Calculations on Sc5IrAg4 in P4/mmm with r2SCAN (remark: metallic, and in good metals electrons carry most of the heat) yield a ratio of bulk modulus to shear modulus of 3.26, a vl of 4.39 km s⁻¹, a shear sound velocity of 2.05 km s⁻¹, an average sound velocity of 2.31 km s⁻¹, a θD of 257 K and a minimum lattice thermal conductivity of 0.66 W m-1 K-1.

With r2SCAN+rVV10, we obtain for triclinic C24H32Br2N4O6 in #2 a ratio of bulk modulus to shear modulus of 2.09, a vl of 3.54 km s⁻¹, a shear sound velocity of 1.91 km s⁻¹, an average sound velocity of 2.14 km s⁻¹, a θD of 304 K and a minimum lattice thermal conductivity of 0.94 W m-1 K-1.

Calculations on UO2 in Fm-3m with r2SCAN+U yield a ratio of bulk modulus to shear modulus of 2.36, a vl of 5.43 km s⁻¹, a shear sound velocity of 2.82 km s⁻¹, an average sound velocity of 3.16 km s⁻¹, a θD of 393 K and a minimum lattice thermal conductivity of 1.1 W m-1 K-1. Experimentally, UO2 (Fm-3m) has a longitudinal speed of sound of 5.5 km/s (polycrystal, ultrasonic velocity), a transverse speed of sound of 2.757 km/s (fluorite, 296 K, Hill average of measured single-crystal constants, ultrasonic pulse) and a Debye temperature of 385 K (from elastic constants, from measured elastic constants).

Calculations on tetragonal Au5Y4Ca in #123 with r2SCAN (remark: metallic, and in good metals electrons carry most of the heat) yield a ratio of bulk modulus to shear modulus of 2.65, a vl of 3.54 km s⁻¹, a shear sound velocity of 1.77 km s⁻¹, an average sound velocity of 1.99 km s⁻¹, a θD of 208 K and a minimum lattice thermal conductivity of 0.48 W m-1 K-1.

Calculations on triclinic AlGa8 in #2 with r2SCAN (remark: metallic, and in good metals electrons carry most of the heat) yield a ratio of bulk modulus to shear modulus of 3.22, a vl of 3.81 km s⁻¹, a shear sound velocity of 1.78 km s⁻¹, an average sound velocity of 2.01 km s⁻¹, a θD of 228 K and a minimum lattice thermal conductivity of 0.60 W m-1 K-1.

Calculations on tetragonal Pd9MnZr2 in #123 with r2SCAN (remark: metallic, and in good metals electrons carry most of the heat) yield a ratio of bulk modulus to shear modulus of 2.26, a vl of 5.12 km s⁻¹, a shear sound velocity of 2.70 km s⁻¹, an average sound velocity of 3.02 km s⁻¹, a θD of 359 K and a minimum lattice thermal conductivity of 0.94 W m-1 K-1.

With r2SCAN, we obtain for Sr2Co4GaSi3 in P4mm (remark: metallic, and in good metals electrons carry most of the heat) a ratio of bulk modulus to shear modulus of 1.30, a vl of 5.35 km s⁻¹, a shear sound velocity of 3.30 km s⁻¹, an average sound velocity of 3.64 km s⁻¹, a θD of 423 K and a minimum lattice thermal conductivity of 1.0 W m-1 K-1.

With r2SCAN, we obtain for tetragonal Ga2Rh5Fe in #139 (remark: metallic, and in good metals electrons carry most of the heat) a ratio of bulk modulus to shear modulus of 2.32, a vl of 5.72 km s⁻¹, a shear sound velocity of 2.99 km s⁻¹, an average sound velocity of 3.34 km s⁻¹, a θD of 417 K and a minimum lattice thermal conductivity of 1.1 W m-1 K-1.

Calculations on orthorhombic VNb3B7 in #63 with r2SCAN (remark: metallic, and in good metals electrons carry most of the heat) yield a ratio of bulk modulus to shear modulus of 1.32, a vl of 9.32 km s⁻¹, a shear sound velocity of 5.72 km s⁻¹, an average sound velocity of 6.32 km s⁻¹, a θD of 893 K and a minimum lattice thermal conductivity of 2.6 W m-1 K-1.

Calculations on rhombohedral SnTiS2 in #166 with r2SCAN (remark: metallic, and in good metals electrons carry most of the heat) yield a ratio of bulk modulus to shear modulus of 2.46, a vl of 4.66 km s⁻¹, a shear sound velocity of 2.39 km s⁻¹, an average sound velocity of 2.68 km s⁻¹, a θD of 288 K and a minimum lattice thermal conductivity of 0.69 W m-1 K-1.

Calculations on orthorhombic InAu2Ge in #59 with r2SCAN (remark: metallic, and in good metals electrons carry most of the heat) yield a ratio of bulk modulus to shear modulus of 4.21, a vl of 3.25 km s⁻¹, a shear sound velocity of 1.38 km s⁻¹, an average sound velocity of 1.56 km s⁻¹, a θD of 169 K and a minimum lattice thermal conductivity of 0.44 W m-1 K-1.

Calculations on tetragonal Al8Cr4Dy in #139 with r2SCAN (remark: metallic, and in good metals electrons carry most of the heat) yield a ratio of bulk modulus to shear modulus of 1.13, a vl of 6.79 km s⁻¹, a shear sound velocity of 4.32 km s⁻¹, an average sound velocity of 4.75 km s⁻¹, a θD of 559 K and a minimum lattice thermal conductivity of 1.3 W m-1 K-1.

Calculations on tetragonal Ni2Ge in #129 with r2SCAN (remark: metallic, and in good metals electrons carry most of the heat) yield a ratio of bulk modulus to shear modulus of 8.35, a vl of 4.90 km s⁻¹, a shear sound velocity of 1.58 km s⁻¹, an average sound velocity of 1.79 km s⁻¹, a θD of 233 K and a minimum lattice thermal conductivity of 0.85 W m-1 K-1.

With r2SCAN, we obtain for trigonal Mn2RuC6N6 in #162 a ratio of bulk modulus to shear modulus of 2.39, a vl of 6.14 km s⁻¹, a shear sound velocity of 3.18 km s⁻¹, an average sound velocity of 3.56 km s⁻¹, a θD of 439 K and a minimum lattice thermal conductivity of 1.2 W m-1 K-1.

With r2SCAN+rVV10, we obtain for monoclinic Ag2Ba3S4 in #12 a ratio of bulk modulus to shear modulus of 2.09, a vl of 3.96 km s⁻¹, a shear sound velocity of 2.14 km s⁻¹, an average sound velocity of 2.39 km s⁻¹, a θD of 240 K and a minimum lattice thermal conductivity of 0.52 W m-1 K-1.

With r2SCAN, we obtain for Er2Co3Ge5 in C2/c (remark: metallic, and in good metals electrons carry most of the heat) a ratio of bulk modulus to shear modulus of 2.00, a vl of 4.82 km s⁻¹, a shear sound velocity of 2.64 km s⁻¹, an average sound velocity of 2.94 km s⁻¹, a θD of 349 K and a minimum lattice thermal conductivity of 0.89 W m-1 K-1.

Calculations on monoclinic NiSrN3 in #12 with r2SCAN yield a ratio of bulk modulus to shear modulus of 3.10, a vl of 4.16 km s⁻¹, a shear sound velocity of 1.98 km s⁻¹, an average sound velocity of 2.22 km s⁻¹, a θD of 258 K and a minimum lattice thermal conductivity of 0.68 W m-1 K-1.

Calculations on orthorhombic Pd4ZrSc2Ge4 in #71 with r2SCAN (remark: metallic, and in good metals electrons carry most of the heat) yield a ratio of bulk modulus to shear modulus of 2.17, a vl of 5.36 km s⁻¹, a shear sound velocity of 2.87 km s⁻¹, an average sound velocity of 3.20 km s⁻¹, a θD of 371 K and a minimum lattice thermal conductivity of 0.93 W m-1 K-1.

Calculations on tetragonal NiZnCaF6 in #102 with r2SCAN+U yield a ratio of bulk modulus to shear modulus of 3.11, a vl of 5.95 km s⁻¹, a shear sound velocity of 2.82 km s⁻¹, an average sound velocity of 3.18 km s⁻¹, a θD of 405 K and a minimum lattice thermal conductivity of 1.2 W m-1 K-1.

With r2SCAN, we obtain for Y3CoIn3Ge2 in P-62m (remark: metallic, and in good metals electrons carry most of the heat) a ratio of bulk modulus to shear modulus of 1.41, a vl of 4.76 km s⁻¹, a shear sound velocity of 2.88 km s⁻¹, an average sound velocity of 3.18 km s⁻¹, a θD of 340 K and a minimum lattice thermal conductivity of 0.76 W m-1 K-1.

With r2SCAN+rVV10, we obtain for triclinic C10H24Cl4CuN4S2 in #2 a ratio of bulk modulus to shear modulus of 2.13, a vl of 4.00 km s⁻¹, a shear sound velocity of 2.15 km s⁻¹, an average sound velocity of 2.40 km s⁻¹, a θD of 330 K and a minimum lattice thermal conductivity of 0.99 W m-1 K-1.

With r2SCAN, we obtain for Ba6Ir2Au in P-31m (remark: metallic, and in good metals electrons carry most of the heat) a ratio of bulk modulus to shear modulus of 2.38, a vl of 2.35 km s⁻¹, a shear sound velocity of 1.22 km s⁻¹, an average sound velocity of 1.36 km s⁻¹, a θD of 115 K and a minimum lattice thermal conductivity of 0.21 W m-1 K-1.

Calculations on AuBiSb2 in C2/m with r2SCAN+rVV10 (remark: metallic, and in good metals electrons carry most of the heat) yield a ratio of bulk modulus to shear modulus of 2.66, a vl of 3.12 km s⁻¹, a shear sound velocity of 1.56 km s⁻¹, an average sound velocity of 1.75 km s⁻¹, a θD of 174 K and a minimum lattice thermal conductivity of 0.39 W m-1 K-1.

With r2SCAN+rVV10, we obtain for tetragonal SnBa4Sb4 in #137 a ratio of bulk modulus to shear modulus of 2.01, a vl of 3.25 km s⁻¹, a shear sound velocity of 1.77 km s⁻¹, an average sound velocity of 1.98 km s⁻¹, a θD of 171 K and a minimum lattice thermal conductivity of 0.32 W m-1 K-1.

Calculations on tetragonal Ca2GeB2O7 in #113 with r2SCAN yield a ratio of bulk modulus to shear modulus of 1.72, a vl of 8.26 km s⁻¹, a shear sound velocity of 4.72 km s⁻¹, an average sound velocity of 5.25 km s⁻¹, a θD of 713 K and a minimum lattice thermal conductivity of 2.1 W m-1 K-1.

With r2SCAN+U, we obtain for orthorhombic CoCu3O6 in #65 a ratio of bulk modulus to shear modulus of 2.72, a vl of 6.81 km s⁻¹, a shear sound velocity of 3.38 km s⁻¹, an average sound velocity of 3.80 km s⁻¹, a θD of 529 K and a minimum lattice thermal conductivity of 1.7 W m-1 K-1.

With r2SCAN, we obtain for monoclinic TiZr2Se4 in #12 (remark: metallic, and in good metals electrons carry most of the heat) a ratio of bulk modulus to shear modulus of 1.66, a vl of 4.72 km s⁻¹, a shear sound velocity of 2.73 km s⁻¹, an average sound velocity of 3.03 km s⁻¹, a θD of 322 K and a minimum lattice thermal conductivity of 0.72 W m-1 K-1.

Calculations on tetragonal SnTi4Sb2 in #122 with r2SCAN (remark: metallic, and in good metals electrons carry most of the heat) yield a ratio of bulk modulus to shear modulus of 1.19, a vl of 4.84 km s⁻¹, a shear sound velocity of 3.05 km s⁻¹, an average sound velocity of 3.36 km s⁻¹, a θD of 370 K and a minimum lattice thermal conductivity of 0.83 W m-1 K-1.

Calculations on orthorhombic AgCu2Pd in #65 with r2SCAN (remark: metallic, and in good metals electrons carry most of the heat) yield a ratio of bulk modulus to shear modulus of 3.26, a vl of 4.54 km s⁻¹, a shear sound velocity of 2.12 km s⁻¹, an average sound velocity of 2.39 km s⁻¹, a θD of 296 K and a minimum lattice thermal conductivity of 0.85 W m-1 K-1.

With r2SCAN, we obtain for orthorhombic ZnLi2GeO4 in #31 a ratio of bulk modulus to shear modulus of 2.06, a vl of 6.13 km s⁻¹, a shear sound velocity of 3.33 km s⁻¹, an average sound velocity of 3.71 km s⁻¹, a θD of 502 K and a minimum lattice thermal conductivity of 1.5 W m-1 K-1.

With r2SCAN+rVV10, we obtain for Sr2CaPt in Cmcm (remark: metallic, and in good metals electrons carry most of the heat) a ratio of bulk modulus to shear modulus of 1.81, a vl of 2.94 km s⁻¹, a shear sound velocity of 1.66 km s⁻¹, an average sound velocity of 1.84 km s⁻¹, a θD of 168 K and a minimum lattice thermal conductivity of 0.32 W m-1 K-1.

Calculations on rhombohedral ZnRb4Sb2 in #166 with r2SCAN+rVV10 yield a ratio of bulk modulus to shear modulus of 2.55, a vl of 2.45 km s⁻¹, a shear sound velocity of 1.24 km s⁻¹, an average sound velocity of 1.39 km s⁻¹, a θD of 115 K and a minimum lattice thermal conductivity of 0.21 W m-1 K-1.